Computed values

* Pb4SnSe2Te3 (space group Imm2): DFT-r2SCAN mean atomic volume 32.3 A^3/atom
* In2AlN2Sb (space group P3m1): DFT-r2SCAN mean atomic volume 19.1 A^3/atom
* lanthanum cobalt germanide (LaCoGe) (space group I41md): HISS (remark: doubtful: it relaxed to a cell whose proportions differ from the given one's by over 8%) mean atomic volume 21.3 A^3/atom [measured: LaCoGe (P4/nmm): volume 20.60 Å³/atom (diffraction)]
* MgCdTe2 (space group P1), Cm order with 58% unlike pairs: DFT-HSE06 mean atomic volume 34.5 A^3/atom
* sodium tantalum fluoride (NaTaF6) (space group P42/mcm): DFT-HSE06 mean atomic volume 14.4 A^3/atom
* MnFe (space group Cmmm), -2.4% biaxial strain in the (010) plane: PET-OMat-S (machine-learned potential) mean atomic volume 10.9 A^3/atom
* YAlO2S (space group P4mm), -1.2% biaxial strain in the (001) plane: SevenNet-l3i5 (machine-learned potential) mean atomic volume 14.5 A^3/atom
* intermetallic Sc3Pd2Al3Ga (space group P-6): MACE-MPA-0 (machine-learned potential) mean atomic volume 18.0 A^3/atom
* Al2NAs (space group R-3m): SOGGA mean atomic volume 15.1 A^3/atom
* Ba2CaB2O6 (space group R-3m): WC mean atomic volume 13.5 A^3/atom [measured: Ba2CaB2O6 (C2/m): volume 13.76 Å³/atom (diffraction)]
* Ir2Mo2Si3Ge (space group P4mm): BEEF-vdW mean atomic volume 14.1 A^3/atom
* Cd2SeTe (space group P-4m2), +3% uniaxial strain along [100]: PBEsol+D3(BJ) mean atomic volume 30.0 A^3/atom
* Cu2CdGeTe4 (space group Ama2): DFT-r2SCAN mean atomic volume 29.0 A^3/atom
* nickel platinum telluride (NiPt3Te4) (space group Fmmm), +1% equibiaxial strain in (001): DFT-PBEsol mean atomic volume 25.6 A^3/atom
* Nb2CSe2 (space group R-3m), initially R-3m: r²SCAN+D3(BJ) mean atomic volume 17.3 A^3/atom
* intermetallic NiAu2 (space group I4/mmm): SCAN mean atomic volume 14.8 A^3/atom
* intermetallic Fe4PtPdNi2 (space group Cmmm), pressure: 5 GPa: DFT-PBEsol mean atomic volume 11.8 A^3/atom
* β-InSe, uniaxial [0001] strain of +1%: rVV10 mean atomic volume 31.0 A^3/atom
* KBaAgHfS4 (space group P-42c): MS1 mean atomic volume 28.3 A^3/atom
* La4PtSeS2 (space group Imma), Imma chemical order, 46% hetero-pairs: DFT-PBEsol mean atomic volume 25.8 A^3/atom
* C22H15F2O6P (space group P1): rVV10 mean atomic volume 10.9 A^3/atom
* thortveitite-type In2Si2O7, uniaxial [001] strain of +0.8%: DFT-r2SCAN mean atomic volume 12.1 A^3/atom [measured: unstrained In2Si2O7 (C2/m): volume 11.89 Å³/atom (300 K, diffraction)]
* C6H18Cr2N12 (space group R-3), uniaxial [1-100] strain of +1.6%: r²SCAN+rVV10 mean atomic volume 10.1 A^3/atom
* Mn2GeSe4 (space group I-42m), uniaxial [001] strain of -1.6%: DFT-PBEsol mean atomic volume 24.0 A^3/atom [measured: unstrained Mn2GeSe4 (Pnma): volume 23.35 Å³/atom (diffraction)]